Formula  Symmetry  Case  measured  Functional  Remark  Result
AlCSiTa  R3m  -  -  PET-OMat-S (machine-learned potential)  -  C44 72.41 GPa; Poisson's ratio from the Hill-averaged bulk and shear moduli 0.280; isotropic aggregate V_P 5.941 km/s; transverse acoustic velocity v_T in polycrystalline form 3.287 km/s; Debye temperature Θ_D from the average sound velocity 458.9 K
N2TaW  Pmm2  -  -  MACE-MPA-0 (machine-learned potential)  -  mean atomic volume 10 Å³ per atom
aluminum orthotantalate  Cmmm  -  -  DFT-PBEsol  -  maximum distance from O to its first-shell neighbors 1.986 Å
ordered W0.25Mo0.75N  Fmm2  -  -  DFT-PBEsol  -  maximum distance from Mo to its first-shell neighbors 2.194 Å
copper germanium telluride  Imm2  -2% equibiaxial strain in (100)  Cu2GeTe3 (Imm2): a = 4.212 Å (X-ray powder diffraction, on the paper's own axes); unstrained Cu2GeTe3 (phase not stated): density 5.92 g/cm³  DFT-PBEsol  -  length of lattice vector a 4.359 Å; lattice parameter b 12.31 Å; unit-cell parameter c 5.748 Å; density ρ 6.273 g cm⁻³; nearest-neighbor distance averaged over all atoms 2.533 Å; minimum first-shell distance around Ge 2.599 Å
B2 YZn  -  -  -  CHGNet 0.3.0 (machine-learned potential)  without LO-TO splitting  maximum zone-center phonon frequency (no LO-TO splitting) 100 cm^-1
ordered NaTa0.5Nb0.5O3  P4/m  -  -  HSE06@PBE  -  computed minimum vertical band gap 4.211 eV
AlLa2O6Sc  C2/m  lattice fixed to that of La2LuAlO6  -  DFT (LDA)  -  electron effective mass m* 1.01 m_0
O5SbTa  I4mm  at 5 gigapascals  -  DFT-r2SCAN  doubtful  harmonic mean of the directional hole effective masses 1.435 m_0
yttrium vanadate  Cmmm  at 7.5 gigapascals  YVO4 (I41/amd) at ambient pressure: band gap 3.7 eV (host lattice of activated phosphor)  PBE0  -  computed minimum vertical band gap 2.957 eV
AlIn2N3  P3m1  -  -  MACE-MPA-0+D3(BJ) (machine-learned potential)  -  mean atomic volume 14 Å³ per atom
MnNiSSe  R3m  -  -  PET-OMat-S (machine-learned potential)  -  ΔE_f -0.3 eV per atom
ordered Ge0.5Si0.5O2  P2_1  uniaxial [100] strain of +3%, laterally clamped  -  PET-OMat-S (machine-learned potential)  -  energy relative to the unstrained structure 2.335 meV per atom; applied uniaxial stress (σ > 0 for tension) 1.632 GPa
ordered GaP0.5Sb0.5  P-4m2  lattice fixed to that of Ga2AsSb  -  DFT (LDA)  -  bulk elastic modulus 52 GPa
In3GaAl2N6  Cm  +2.4% biaxial strain in the (001) plane  -  HSE06@PBE  -  computed band gap 1.9 eV
pyrite-type tin(IV) oxide  Pa-3  -  SnO2 (P42/mnm): volume 11.97 Å³/atom (diffraction)  DFT-PBE  -  mean atomic volume 11 Å³ per atom